Calculated properties

Compound & Symmetry & Case & Method & Remark & Result & experiment \\
\hline
tetragonal GeS₂ & I4̄2d, #122 & - & AM05 & - & average electron effective mass 0.85 m_0 & - \\
Sr₃Ag & Pm3̄m, #221 & - & DFT (PBE) & doubtful: the cell and its end members may not have kept one structure & mixing energy relative to Sr and Ag in the Fm3̄m structure 28.91 meV/atom & - \\
OsO2 & P42/mnm & at 15 GPa & DFT (PBEsol) & - & bulk resistivity × MFP, c direction 15.66 10⁻¹⁶ Ω m² & - \\
tetragonal PbTiO₃ & - & - & HSE06 hybrid DFT & - & calculated minimum direct energy gap 3.701 eV & - \\
Sr₂ZnN₂ & I4/mmm, #139 & (001) plane strained biaxially by +0.75% & TASK & - & calculated bandgap 1.79 eV & - \\
B₂NP & P3m1, #156 & (0001) plane strained biaxially by -1.5% & GFN1-xTB (tight binding) & - & cell volume per atom 8.7 Å³/atom & - \\
BaSn₅ & P6/mmm, #191 & - & DFT (PBEsol) & - & cell volume per atom 30.9 Å³/atom & - \\
RuRhAl₂ & P4/mmm, #123 & - & r2SCAN meta-GGA & - & electrical resistivity at 300 K 3.5 micro-ohm cm & - \\
Heusler ScAu₂Al & - & - & MS2 & - & calculated bandgap 0.00 eV & band gap = 0 eV (a metal, no gap) \\
NiCu2Hg & P4/mmm & - & MS2 & - & calculated bandgap 0.00 eV & - \\
LaGa6 & Pm-3m & - & WC & doubtful: the average over energy may be far from the value at the Fermi level itself, and can even change the other way & DOS near EF (about ±0.2 eV) 0.830 states/eV per atom & - \\
SiO₂ & Cc, #9 & - & non-SCC DFTB (tight binding) & - & cell volume per atom 14.3 Å³/atom & volume = 14.74 Å³/atom (diffraction) \\
ordered In₀.₂₅Al₀.₇₅P & P4̄m2, #115 & - & r2SCAN+D3(BJ) & - & hole effective mass (harmonic mean over directions) 0.336 m_0 & - \\
zinc blende BeS & - & +3% axial strain along [111] at fixed cross-section & DFT (PBEsol) & - & calculated minimum direct energy gap 5.048 eV & - \\
ordered Ga₀.₅In₀.₅N & P4̄m2, #115 & - & PBE0@PBE & - & calculated minimum direct energy gap 1.944 eV & Ga0.5In0.5N (alloy, wurtzite, P63mc): band gap = 1.75 eV (film, 295 K, optical absorption) \\
GaBPSb & P3m1, #156 & - & DFT (PBEsol) & - & cell volume per atom 19.0 Å³/atom & - \\